Calculations on MnFeZn4 (P4/mmm) with HSE06 (remark: doubtful; without LO-TO splitting) yield a highest-frequency Γ mode without LO–TO splitting of 219 cm-1.
Calculations on Ti6O (P-31m) (+1% uniaxial deformation along [11-20]) with CHGNet 0.3.0 (machine-learned potential) (remark: without LO-TO splitting) yield a highest-frequency Γ mode without LO–TO splitting of 185 cm-1.
With PBEsol, we obtain for AlSiCN (P3m1) ((11-20) in-plane biaxial strain of -3%) (remark: without LO-TO splitting) a highest-frequency Γ mode without LO–TO splitting of 834 cm-1.
With PET-OMAD-S (machine-learned potential), we obtain for CZTSe (I-42m) (remark: without LO-TO splitting) a highest-frequency Γ mode without LO–TO splitting of 222 cm-1. As measured, Cu2ZnSnSe4 (I-4) has a highest zone-centre phonon of 236 cm⁻¹ (powder, Raman).
With MACE-MPA-0 (machine-learned potential), we obtain for Pd5Ti (Cmmm) (remark: without LO-TO splitting) a highest-frequency Γ mode without LO–TO splitting of 203 cm-1.
Calculations on AlB2-type yttrium disilicide with PBEsol (remark: without LO-TO splitting) yield a highest-frequency Γ mode without LO–TO splitting of 417 cm-1.
Calculations on Ag3Au (I4/mmm) (-3% biaxial strain in (001), no Poisson relaxation) with MACE-MPA-0 (machine-learned potential) (remark: without LO-TO splitting) yield a highest-frequency Γ mode without LO–TO splitting of 169 cm-1.
With HISS, we obtain for zinc silicon nitride (I-42d) (remark: without LO-TO splitting) a highest-frequency Γ mode without LO–TO splitting of 932 cm-1.
Calculations on InAl2N3 (P3m1) (at 3 GPa) with r2SCAN (remark: without LO-TO splitting) yield a highest-frequency Γ mode without LO–TO splitting of 820 cm-1.
With PBEsol, we obtain for AuCaSb (P6_3mc) (+2.4% uniaxial deformation along [1-100]) (remark: without LO-TO splitting) a highest-frequency Γ mode without LO–TO splitting of 217 cm-1.
Calculations on SnHf2 (I4/mmm) with HISS (remark: without LO-TO splitting) yield a highest-frequency Γ mode without LO–TO splitting of 170 cm-1.
Calculations on InSc6N7 (Immm) with PBEsol (remark: without LO-TO splitting) yield a highest-frequency Γ mode without LO–TO splitting of 637 cm-1.
Calculations on Ti3Pt (Pm-3n) (+1.5% shear strain between [001] and [110]) with r2SCAN (remark: without LO-TO splitting) yield a highest-frequency Γ mode without LO–TO splitting of 309 cm-1.
With MACE-MPA-0 (machine-learned potential), we obtain for ordered Ca0.75Sr0.25O (Cmmm) (remark: without LO-TO splitting) a highest-frequency Γ mode without LO–TO splitting of 461 cm-1.
Calculations on Hf3Te2 (I4/mmm) with HSE06+D3(BJ) (remark: without LO-TO splitting) yield a highest-frequency Γ mode without LO–TO splitting of 180 cm-1.
Calculations on YMg2N (R-3m) with HSE06 (remark: without LO-TO splitting) yield a highest-frequency Γ mode without LO–TO splitting of 450 cm-1.
With rev-vdW-DF2, we obtain for 1T-hafnium ditelluride (remark: without LO-TO splitting) a highest-frequency Γ mode without LO–TO splitting of 179 cm-1.
Calculations on AgCuCdSiTe4 (I-4) (-1% biaxial strain in the (110) plane) with SevenNet-l3i5 (machine-learned potential) (remark: without LO-TO splitting) yield a highest-frequency Γ mode without LO–TO splitting of 327 cm-1.
Calculations on KHSe (R3m) with PBEsol (remark: without LO-TO splitting) yield a highest-frequency Γ mode without LO–TO splitting of 2264 cm-1.
Calculations on SnSrSeO6 (P312) with vdW-DF2 (remark: without LO-TO splitting) yield a highest-frequency Γ mode without LO–TO splitting of 603 cm-1.
With SevenNet-l3i5 (machine-learned potential), we obtain for ordered PbS0.2Te0.8 (C2/m) (remark: without LO-TO splitting) a highest-frequency Γ mode without LO–TO splitting of 146 cm-1.
Calculations on GaMo2C (R3m) with SevenNet-0 (machine-learned potential) (remark: without LO-TO splitting) yield a highest-frequency Γ mode without LO–TO splitting of 566 cm-1.
With r2SCAN+D3(BJ)-ATM, we obtain for Rb3FrI4 (Cmmm) (at the lattice parameters of FrK3I4) (remark: without LO-TO splitting) a highest-frequency Γ mode without LO–TO splitting of 102 cm-1.
Calculations on NiPdGe (P4/nmm) ((110) in-plane biaxial strain of -1.5%) with HSE06 (remark: without LO-TO splitting) yield a highest-frequency Γ mode without LO–TO splitting of 319 cm-1.